First-principles data

Crystal; Space group; experimental value; Theory; Birefringence; Refractive index
YWN3; Pna21; -; r2SCANh, of the electrons alone, at long wavelengths; 0.217; 3.161
MgTiAs2O6; P3m1; -; r2SCAN, of the electrons alone, at long wavelengths; 0.255; 2.086
Na3LiPd2C8; Pm; -; HSE06, of the electrons alone, at long wavelengths; 0.585; 2.030
Li3LaTi2Ta2O12; Pn-3; -; HSE06, of the electrons alone, at long wavelengths; 0.000; 2.228
CuAlGe2P4; I-42m; -; HSE06+D3, of the electrons alone, at long wavelengths; 0.100; 3.232
alpha-PbO2-type SnO2; Pbcn; "SnO2 (cassiterite, P42/mnm): size of the birefringence = 0.096 (at 589 nm, mean value, natural mineral); SnO2 (tetragonal, P42/mnm): refractive index = 1.997 (293 K)"; r2SCAN, of the electrons alone, at long wavelengths; 0.042; 2.052
RbBaTiTaO6; P3m1; -; r2SCAN, of the electrons alone, at long wavelengths; 0.068; 2.174
NaLiBeF4; Pnma; -; r2SCAN, of the electrons alone, at long wavelengths; 0.010; 1.343
10H-carborundum; P3m1; "SiC (hexagonal (synthetic moissanite), P63mc): size of the birefringence = 0.043 (single crystal, at 589 nm); SiC (trigonal): refractive index = 2.654 (293 K)"; r2SCAN, of the electrons alone, at long wavelengths; 0.043; 2.571
LiGaTi2O6; Cm; -; r2SCAN, of the electrons alone, at long wavelengths; 0.358; 2.211
CdGaPS; R3m; -; r2SCANh, of the electrons alone, at long wavelengths; 0.020; 2.660
CaAu2O4; I41/a; -; B3LYP, of the electrons alone, at long wavelengths; 0.326; 2.367
α-zinc diphosphide; -; refractive index = 3.115 (single crystal, at 632.8 nm, along c, 293 K); r2SCANh, of the electrons alone, at long wavelengths; 0.115; 2.900
TaVO5; Pnma; -; r2SCAN+U, of the electrons alone, at long wavelengths; 0.201; 2.195
HgBe3Te4; C2; -; HSEsol, of the electrons alone, at long wavelengths; 0.027; 2.795
Cs2RbHf3Ge3SbO16; Cmc21; -; r2SCANh, of the electrons alone, at long wavelengths; 0.013; 1.574